crystal & space group & case & method & remark & result & experiment \\
\hline
hexagonal TaW$_4$CN$_4$ & P$\bar{6}$m2 & under biaxial strain of +3% in the (0001) plane, other dimensions fixed & PBE & - & theoretical band-gap energy 0.00 eV & - \\
tetragonal ZnO & P4$_2$/mnm & - & PET-MAD-S 1.6+D3(BJ) (machine-learned potential) & - & V/N 12.2 Å³/atom & ZnO (P63mc): volume = 11.90 Å³/atom (298 K, diffraction) \\
tetragonal Hf$_2$TaNbC$_4$ & I4/mmm & - & PET-OMAD-S (machine-learned potential) & - & B$_0$ 260 GPa & - \\
trigonal AuCu$_5$Sn$_6$ & P$\bar{3}$m1 & under uniaxial strain of -0.75% in the [0001] direction & AM05 & - & V/N 19.1 Å³/atom & - \\
rhombohedral Y$_2$ZnP$_2$Br$_2$ & R3m & lattice fixed to that of Y$_2$CdP$_2$Br$_2$ & PBE & - & theoretical band-gap energy 0.25 eV & - \\
rhombohedral SnSi$_6$C$_7$ & R3m & -2.25% strain along the [0001] axis, no transverse cell relaxation & PBEsol+D3 & - & CBM effective mass 0.39 m₀ & - \\
rhombohedral ordered In$_{0.5}$Al$_{0.5}$Sb & R3m & - & PBEsol & - & calculated density 5.032 g/cc; average nearest-neighbor distance 2.703 angstrom; lattice parameter a 4.481 angstrom; unit-cell edge length c 21.94 angstrom; closest interatomic contact involving indium 2.781 angstrom & - \\
AgAlS2 & P3m1 & - & PBEsol & without LO-TO splitting & maximum zone-center phonon frequency (no LO-TO splitting) 445 cm^-1 & - \\